First-principles data

Compound, Symmetry, Case, measured, Method, Theoretical E_gap [eV]
barium lanthanum bismuth oxide Ba₂LaBiO₆, Fm3̄m, -, "Ba2LaBiO6 (phase not stated): optical gap = 1.77 eV (powder, diffuse reflectance)", revM06, 5.9
Tl2PtBr5Cl, I4mm, -, -, DFT-HSE06, 2.1
chalcopyrite LGSe, -, -, "band gap = 3.4 eV (powder, optical band gap)", B3LYP, 3.5
titanium aluminide, Pnma, -, "TiAl (phase not stated): band gap = 0 eV (metallic, no gap)", BEEF-vdW, 0.0
rubidium iridium selenide RbIrSe₂, R3̄m, -, -, DFT-PBEsol, 0.8
ordered In₁.₅Al₀.₅O₃, R3, -, -, HSE12s+SOC, 3.9
Ti3Zn2Ga, P4/mmm, -, -, WC+SOC, 0.0
NaAgLiRhH₆, F4̄3m, -, -, DFT-HSE06, 3.7
HBr phase III, Cmc21, at 0.5 GPa, -, r²SCAN+D3(BJ), 5.2
ZrAlSb2, Amm2, -, -, DFT-HSE06, 0.0
yttrium platinum boride Y₂Pt₆B, Fm3̄m, -, -, DFT-HSE06, 0.0
NiCu3Mg2, P-3m1, -, -, DFT-HSE06, 0.0
magnesium indium gallium oxide Mg₂In₃GaO₈, R3̄m, -, -, HISS, 4.6
Pd₅Al intermetallic, C2/m, -, -, DFT-r2SCAN, 0.0
Pb2Sn2HgS5, Cm, -0.75% biaxial strain in the (010) plane, -, DFT-PBEsol, 0.3
Ti₂ZnSn intermetallic, I4/mmm, -, -, HSE12, 0.0